DFT results

[r2SCAN+rVV10] IrReSi2 (P2_1, no. 4): volume = 13.6 Å³/atom
[DFT (r2SCAN)] BiMgK (P4/nmm, no. 129): electronic permittivity by r2SCAN = 7.92
[DFT (r2SCAN)] LiMn2AgAs2 (P4/nmm): density = 5.59 g/cm³, cohesive energy = 3.23 eV/atom
[r2SCAN+U+rVV10] MnC2O4 (P2_1/c, no. 14): computed least direct gap = 2.90 eV
[r2SCAN+rVV10] BaI2 (Pnma, no. 62): volume = 47.8 Å³/atom; vs lab value: volume = 42.18 Å³/atom (diffraction)
[r2SCAN+rVV10] ZnCsAsO4 (Pna2_1, no. 33): density = 4.51 g/cm³, energy above competing phases = 10 meV/atom, cohesive energy = 4.19 eV/atom
[DFT (r2SCAN)] Fe2Pr2O3Se2 (I4/mmm, no. 139): energy of formation = -2.18 eV/atom
[r2SCAN+U] CsMnCl3 (P63/mmc): net moment = 0.00 μB/atom
[DFT (PBE)] Cr3SnN (Pm-3m): largest atomic moment = 1.22 μB, magnetisation = 0.00 T, size of the spin polarisation at Fermi level = 0.0 %, lead of parallel spins over the best other order = -61 meV per magnetic atom
[DFT (PBE)] AlB2-type YB2: energy of formation = -0.58 eV/atom
[DFT (r2SCAN)] α-MoSi2 (I4/mmm): density = 6.30 g/cm³, cohesive energy = 5.46 eV/atom, states at Fermi level = 0.07 per eV per atom; vs lab value: density = 6.24 g/cm³ (tetragonal, theoretical density)
[r2SCAN+U] Cr4Cu3CeO12 (Im-3, no. 204) (remark: the magnetic order is undecided): net moment = 0.05 μB/atom